Computed values

We ran r2SCAN on titanium tin carbide MAX phase in P6₃/mmc and found that its cell length a is 3.163 Å and its lattice constant c is 13.737 Å. As measured, it has a = 3.163, c = 13.675 Å.

When inverse perovskite barium lithium fluoride is calculated with r²SCAN0, the ΔHf is -3.9 eV atom⁻¹.

When rutile magnesium difluoride in P4₂/mnm is calculated with r²SCANh (remark: the highest polar mode's), the zone-center TO phonon frequency is 465 cm⁻¹.

When SnGeS3 in P21/c is calculated with HSEsol, the cell length a is 7.428 Å, the unit cell dimension b is 10.340 Å, the lattice constant c is 6.777 Å and the β angle is 105.76 degrees. In experiments on it, b = 10.22, c = 6.873 Å (on the paper's own axes).

We ran HSEsol on LaIr3 in R-3m and found that its net magnetic moment μ is 0.0 μ_B/atom.

When cubic perovskite potassium metaniobate is calculated with r²SCAN+D3, the aggregate shear modulus is 127 GPa, the E (polycrystalline average) is 315 GPa, the ν_iso is 0.236, the C11 is 436 GPa, the C12 is 81.0 GPa and the C13 is 81.0 GPa. Measurements on it find a C11 of 255 GPa (cubic perovskite) and a C12 of 80 GPa (cubic, high-temperature cubic phase).

When MnPS3 in C2/m is calculated with vdW-DF2, the ΔHf is -0.4 eV atom⁻¹.

We ran PBE on CsSbS₂ in P2₁/c and found that its cell length a is 7.976 Å, its unit cell dimension b is 9.903 Å, its lattice constant c is 7.213 Å and its β angle is 102.14 degrees. As measured, it has a = 7.715, c = 7.059 Å (structure determination, on the paper's own axes).

We ran r²SCAN0 on sodium ytterbium sulfide (NaYbS₂) in R3̄m and found that its mean atomic volume is 22 Å^3/atom. As measured, NaYbS2 (R-3m) has a volume of 21.68 Å³/atom (293 K, diffraction).

When cubic thorium(IV) oxide is calculated with LDA, the C33 is 386 GPa, the C44 is 86.3 GPa and the C66 is 86.3 GPa. Experimentally, it has a C44 of 79.7 GPa (cubic, single crystal, 298 K).

When spinel ZnFe2O4 in Fd-3m is calculated with revPBE, the ΔHf is -1.1 eV atom⁻¹. As measured, it has a formation enthalpy of -1171 kJ/mol (cubic).

We ran HSE06 on marcasite-type osmium diphosphide and found that its cell length a is 5.085 Å, its unit cell dimension b is 5.890 Å and its lattice constant c is 2.911 Å. Measurements on OsP2 (Pnnm) find a = 5.084, b = 5.874, c = 2.904 Å (single crystal, 120 K, single-crystal X-ray diffraction, on the paper's own axes).

When monteponite (cadmium monoxide) is calculated with r²SCAN0, the ΔHf is -1.2 eV atom⁻¹. In experiments on it, the formation enthalpy is -1.338 eV/atom (monteponite).

We ran HSE06 on B2 RuSc in Pm3̄m and found that its cell length a is 3.188 Å. Measurements on RuSc (Pm-3m) find a = 3.203 Å (experimental lattice constant quoted from earlier work).

We ran rVV10 on YAB (YAl3(BO3)4) in R32 and found that its C33 is 254 GPa, its C44 is 68.9 GPa and its C66 is 102 GPa. Experimentally, YAl3(BO3)4 (R32) has a C33 of 270.9 GPa (295 K, ultrasonic pulse-echo) and a C44 of 74.9 GPa (295 K, ultrasonic pulse-echo).

We ran rVV10 on skutterudite Fe₄CeP₁₂ and found that its cell length a is 7.877 Å. In the lab, it shows a = 7.792 Å (filled skutterudite, X-ray diffraction).

When fluorite-type mercury difluoride is calculated with HSE06+D3, the cell length a is 5.527 Å. Experiment gives it a = 5.55 Å (fluorite type (C1)).

We ran AM05 on FeSi-type manganese silicide and found that its cell length a is 4.462 Å. Measurements on MnSi (P213) find a = 4.557 Å (cubic).

We ran revPBE+D3 on scheelite-type CaMoO4 in I41/a (remark: the highest of several in any direction) and found that its longitudinal optical phonon frequency at the Γ point is 892 cm⁻¹.

When beta-K3AlF6 in I4/m is calculated with HSE06, the theoretical Eg (direct) is 8.67 eV.

We ran revPBE+D3 on tantalum aluminum carbide (Ta₄AlC₃) in P6₃/mmc and found that its aggregate shear modulus is 166 GPa, its E (polycrystalline average) is 410 GPa, its ν_iso is 0.235, its C11 is 492 GPa, its C12 is 138 GPa and its C13 is 152 GPa. In the lab, it shows a shear modulus of 132 GPa, a Young's modulus of 324 GPa (β, 413 MAX phase) and a Poisson's ratio of 0.23 (β).

We ran HISS on Rb3Nb2AsSe11 in Cc (on the r2SCAN+rVV10 structure) and found that its theoretical electronic band gap is 2.2 eV.

We ran r²SCAN+D3 on EuK₂SiSe₅ in P2₁/c and found that its cell length a is 11.608 Å, its unit cell dimension b is 9.773 Å, its lattice constant c is 8.818 Å and its β angle is 91.30 degrees.

We ran rev-vdW-DF2 on antifluorite dilithium selenide and found that its mean atomic volume is 18 Å^3/atom. Experiment gives it a volume of 18.05 Å³/atom (diffraction).

We ran revPBE+D3 on braunite Mn₇SiO₁₂ (remark: D3 may have made this false) and found that its cell length a is 9.558 Å and its lattice constant c is 18.731 Å. In experiments on it, a = 9.408, c = 18.668 Å (diffraction).

When Ca5(BO3)3F in Cm is calculated with revTPSS, the cell length a is 8.148 Å, the unit cell dimension b is 16.099 Å, the lattice constant c is 3.547 Å and the β angle is 100.78 degrees. In the lab, it shows a = 8.129, b = 16.051, c = 3.539 Å (diffraction structure determination, on the paper's own axes).

When CdI2-type magnesium diiodide is calculated with PBE, the cell length a is 4.207 Å and the lattice constant c is 7.856 Å. In experiments on it, a = 4.14, c = 6.9 Å (CdI2 type).

When Ca₂Ta₂O₇ (calcium pyrotantalate) in C2 is calculated with HSEsol, the cell length a is 12.631 Å, the unit cell dimension b is 7.329 Å, the lattice constant c is 42.182 Å and the β angle is 95.69 degrees.

We ran LDA on tetragonal WSi2 in I4/mmm and found that its mean atomic volume is 13 Å^3/atom. Measurements on it find a volume of 13.48 Å³/atom (diffraction).

We ran AM05 on CrP₄ (chromium tetraphosphide) in C2/c and found that its mean atomic volume is 14 Å^3/atom.

When B1 holmium(III) nitride is calculated with HSEsol (remark: 4f levels left out), the theoretical electronic band gap is 0.8 eV. As measured, HoN (Fm-3m) has a smallest direct gap of 1.48 eV (film, optical spectroscopy).

We ran BLYP on defect chalcopyrite mercury selenogallate in I4̄ and found that its cell length a is 6.042 Å and its lattice constant c is 11.272 Å. Experimentally, it has a = 5.715, c = 10.78 Å (defect chalcopyrite, 298 K).